With r²SCAN, we obtain for Ti1 V1 Zn4 (P4/mmm) an atomic volume of 14.1 Å3/atom.
With PET-MAD-S 1.6+D3(BJ) (machine-learned potential), we obtain for Sr4Si3GeF4 (Pm) an atomic volume of 19.9 Å3/atom.
With PBEsol, we obtain for ordered Hf₀.₅Ti₀.₅N (P3̄m1) an atomic volume of 10.4 Å3/atom.
With mBEEF, we obtain for Pd1 Pt2 Si2 (P4/mbm) an atomic volume of 13.9 Å3/atom.
With r2SCAN+D4, we obtain for CaSb (P63/mmc) an atomic volume of 32.2 Å3/atom.
With PET-MAD-S 1.6+D3(BJ) (machine-learned potential), we obtain for SnGeTe4 (I-4) an atomic volume of 35.0 Å3/atom.
Calculations on Ge4 Hf4 Nb1 V1 (P4/m) with PET-OMat-S (machine-learned potential) yield an atomic volume of 17.8 Å3/atom.
With rVV10, we obtain for ZrOTe (P4/nmm) an atomic volume of 20.5 Å3/atom.
With PBEsol, we obtain for WRuO4 (Cmmm) an atomic volume of 10.7 Å3/atom.
With r²SCAN, we obtain for Hf2Ru (I4/mmm) an atomic volume of 18.4 Å3/atom.
Calculations on Ca4 Cu1 Ir1 (C2/c) with PBEsol yield an atomic volume of 26.9 Å3/atom.
With r2SCAN+rVV10, we obtain for Ca4YSe5 (I4/m) an atomic volume of 25.1 Å3/atom.
With PBEsol, we obtain for monoclinic ScOF (P21/c) an atomic volume of 11.2 Å3/atom. Measurements on it find a volume of 11.46 Å³/atom (diffraction).
Calculations on ordered GaP₀.₄As₀.₄Sb₀.₂ (C2) with MACE-MPA-0+D3(BJ) (machine-learned potential) yield an atomic volume of 22.7 Å3/atom.
With EAM (force field), we obtain for Ag2 Co2 Cu1 (R3m) an atomic volume of 13.9 Å3/atom.
With r²SCAN, we obtain for Ga1 Pd2 Y1 (Pnma) an atomic volume of 18.2 Å3/atom.
Calculations on F3 Sn1 (Fm3̄m) with HSE06 yield an atomic volume of 20.9 Å3/atom.
With PBEsol, we obtain for CrMnFeNi5 (Immm) (remark: doubtful) an atomic volume of 10.8 Å3/atom.
With mBEEF, we obtain for NaLi7 (Im-3m) an atomic volume of 20.8 Å3/atom.
Calculations on MgHgTe2 (I-42d) with HSE06 yield an atomic volume of 34.5 Å3/atom.
With MACE-MPA-0 (machine-learned potential), we obtain for Cu2ZnSnSe2Te2 (Fmm2) an atomic volume of 26.8 Å3/atom.
With MACE-MPA-0 (machine-learned potential), we obtain for TaTiRu2Ni2Pt2 (Cmmm) an atomic volume of 14.1 Å3/atom.
With HSE06, we obtain for Sc2LiAl2 (P4/mbm) an atomic volume of 20.2 Å3/atom.
With r²SCAN, we obtain for Sr6AlGa3As8 (P1) an atomic volume of 27.1 Å3/atom.